Calculated properties

Compound & Space group & Case & observed & Functional & Remark & Result \\
\hline
trippkeite (CuAs$_2$O$_4$) & - & - & net moment = 0.15 μB/atom (at 1.85 K, by SQUID magnetometry, on randomly oriented crystals) & r2SCAN+U & the magnetic order is undecided & total magnetic moment per atom 0.14 μB/atom \\
LaTmP$_2$S$_2$ & Pnma & against: TiO2 & - & G0W0@r2SCAN & 4f levels left out & computed G₀W₀ gap 1.02 eV \\
CoNi$_3$Pt$_8$ & P-3m1 & - & - & DFT-r2SCAN & - & bulk modulus B$_0$ 233 GPa \\
Cs$_2$SiTe$_3$ & C2/m & - & - & r2SCAN+rVV10 & - & elastic shear modulus 5 GPa; E 13 GPa \\
B2 HfCo & Pm-3m & interstitial O & - & DFT-r2SCAN & - & E$_b$ of one added O atom 3.76 eV; volume change on inserting one O atom 4.9 Å3; M$_{tot}$(host cell + one O atom) − M$_{tot}$(host cell) 0.17 μ_B \\
CuAlTe2 & Pca21 & - & - & r2SCAN+rVV10 & - & elastic shear modulus 16 GPa; E 42 GPa \\
Ta$_2$Ga$_3$As & Amm2 & (100)-oriented surface & - & DFT-r2SCAN & - & γ$_{surf}$ 1.55 J/m² \\
Sc$_4$Ta$_2$C$_5$ & C2/m & - & - & DFT-r2SCAN & - & formation energy per atom -0.79 eV per atom \\
Sc4Co7Ge6 & Im-3m & - & - & DFT-r2SCAN & - & total magnetic moment per atom 0.00 μB/atom \\
ThFe$_2$SiC & Cmcm & - & - & DFT-r2SCAN & - & formation energy per atom -0.43 eV per atom \\
Ti$_5$B$_6$ & Cmmm & - & - & DFT-r2SCAN & - & bulk modulus B$_0$ 226 GPa \\
Ca$_2$MgSeS$_2$ & P3m1 & - & - & DFT-r2SCAN & - & computed bandgap 2.75 eV \\
SiC & I4cm & - & SiC (phase not stated): formation enthalpy = -0.325 eV/atom (298 K) & DFT-HSE06 & - & formation energy per atom -0.08 eV per atom \\
Ba5NiBi3 & P63/mcm & (10-12) surface & - & DFT-r2SCAN & perhaps lowered by a distortion & γ$_{surf}$ 0.36 J/m² \\
Bi$_2$(SO$_4$)$_3$ & C2/c & - & Bi2(SO4)3 (phase not stated): formation enthalpy = -607.1 kcal/mol (298 K) & DFT-r2SCAN & - & formation energy per atom -1.47 eV per atom \\
K3Nb6O16 & C2/m & - & - & DFT-r2SCAN & - & mass per unit volume 4.13 g/cm3; signed distance to the hull of all other phases (positive above) 22 meV/atom; E$_{coh}$ 6.26 eV per atom; density of states at the Fermi level 0.11 per eV per atom \\
La$_2$NiGaO$_6$ & C2/m & - & - & r2SCAN+U & - & cell volume per atom 11.7 Å3/atom \\
Y2C & P-3m1 & (01-13) surface & Y2C (R-3m): work function = 2.9 eV (polycrystal, photoelectron spectroscopy) & DFT-r2SCAN & - & electron work function 2.84 eV \\
Ba$_3$VSe$_5$ & P6$_3$/mcm & - & - & r2SCAN+rVV10 & - & elastic shear modulus 24 GPa; E 60 GPa \\
pyrochlore Y$_2$Ti$_2$O$_7$ & - & - & - & DFT-r2SCAN & - & elastic shear modulus 111 GPa; E 281 GPa \\
Cu7GaAl6O14 & P63/m & - & - & DFT-r2SCAN & - & bulk modulus B$_0$ 186 GPa \\
alpha-Bi$_2$O$_3$ & P2$_1$/c & - & formation enthalpy = -577 kJ/mol (298 K) & DFT-r2SCAN & - & formation energy per atom -1.28 eV per atom \\
ordered K$_{0.75}$Na$_{1.25}$BaO$_2$ & P-3m1 & - & - & r2SCAN+rVV10 & - & computed bandgap 2.75 eV \\
Ag2MgSiS4 & I-42m & - & - & DFT-HSE06 & - & computed bandgap 2.64 eV \\
LuAgCu$_3$In$_3$Si$_4$S$_{16}$ & P-4 & - & - & DFT-r2SCAN & - & mass per unit volume 3.79 g/cm3; signed distance to the hull of all other phases (positive above) 34 meV/atom; E$_{coh}$ 4.08 eV per atom \\
Y2(CN2)NCl & Cmmm & - & - & DFT-r2SCAN & - & formation energy per atom -1.58 eV per atom \\
La$_2$O$_3$ & P6$_3$mc & - & La2O3 (P-3m1): density = 6.51 g/cm³ (theoretical full density), cohesive energy = 6.98 eV per atom (atomization enthalpy at 298 K, from measured heats, thermochemical cycle) & DFT-r2SCAN & - & mass per unit volume 6.49 g/cm3; E$_{coh}$ 6.83 eV per atom \\
Ca2NiSi3 & Fddd & - & - & DFT-PBEsol & - & total magnetic moment per atom 0.00 μB/atom \\
ZnGa$_2$HfN$_4$ & Pmn2$_1$ & - & - & DFT-HSE06 & - & total magnetic moment per atom 0.00 μB/atom \\
AcMgFe$_7$Sc$_{15}$S$_{32}$ & R3m & - & - & DFT-r2SCAN & - & max. atomic moment 3.36 μ_B; saturation magnetisation μ_0M_s 0.04 T; energy of the lowest non-ferromagnetic order relative to the ferromagnetic state -19 meV per magnetic atom \\
Ga$_3$AsS$_3$ & R3m & - & - & DFT-r2SCAN & - & bulk modulus B$_0$ 58 GPa \\
SrO$_2$ & C2/c & - & SrO2 (I4/mmm): formation enthalpy = -633.4 kJ/mol (298 K) & DFT-r2SCAN & - & formation energy per atom -2.10 eV per atom \\